Computed values

## NbMoS4 (C2/m), two-dimensional structure, 1 layer
LDA results
cleavage energy E_cl: 0.4 J m-2

## TiAl (P-6m2), (11-20) surface, 10.0 Å film
PBE results
remark: doubtful: it includes the strain energy of another functional's geometry
γ_surf: 1.5 J m-2

## RuPtGeSi (P2_1)
PBE results
shortest interatomic distance d_min: 2.512 Å

## MgHg2S2Se (P3m1)
r2SCAN+D4 results
remark: doubtful: it includes the strain energy of another functional's geometry
formation enthalpy: -0.7 eV per atom

## In4AlAs5 (Cm), (010) facet, 8.6 Å film
r²SCAN results
remark: doubtful: it includes the strain energy of another functional's geometry
γ_surf: 0.6 J m-2

## InBP2 (R3m), (11-20) facet, 5.5 Å film
vdW-DF-cx results
γ_surf: 0.4 J m-2

## Ge2BiSb3Te8 (Pm), two-dimensional structure, 1 layer
r²SCAN results
remark: doubtful: it includes the strain energy of another functional's geometry
formation enthalpy: -0.1 eV per atom

## wurtzite InAs (P6_3mc)
SevenNet-l3i5 (machine-learned potential) results
V/N: 30 Å3/atom
measured: InAs (F-43m): volume = 27.79 Å³/atom (diffraction)

## Ti3TlN (Pm-3m)
LAK results
V/N: 15 Å3/atom

## Li2AgF6 (P4_2/mnm), (100) facet, 4.7 Å film
PBEsol results
average nearest-neighbor distance ⟨d_NN⟩: 1.893 Å
film thickness t from the outermost nuclear positions: 4.291 Å
shortest interatomic distance d_min: 1.825 Å

## WMoSSe3 (Pmn2_1)
PET-OMAD-S+D3(BJ) (machine-learned potential) results
V/N: 18 Å3/atom

## In4GaP5 (R3m), (11-20) surface, 8.2 Å film
r2SCAN+D3(BJ)-ATM results
VBM depth below vacuum: 5.5 eV

## NbMoAl10 (P312), neutral Nb_Al (site 1 of 5), 36-atom cell, from the pure elements
r²SCAN results
defect formation enthalpy ΔH_f: 0.2 eV

## TaNbC2 (R-3m), Si_C, 1 in 14
PBEsol results
cell parameter a: 3.181 Å
lattice constant c: 15.57 Å
average of the 6 shortest interatomic distances from the doping site: 2.421 Å
relative change in volume per atom: 3.543 %

## LaRu3Si2 (P6/mmm)
revTPSS results
electronic density of states near the Fermi level (within about 0.4 eV): 0.820 states/eV per atom

## PbSn4Se5 (I4/mmm), (110) facet, 12.0 Å film
PBEsol results
remark: doubtful
γ_surf: 0.2 J m-2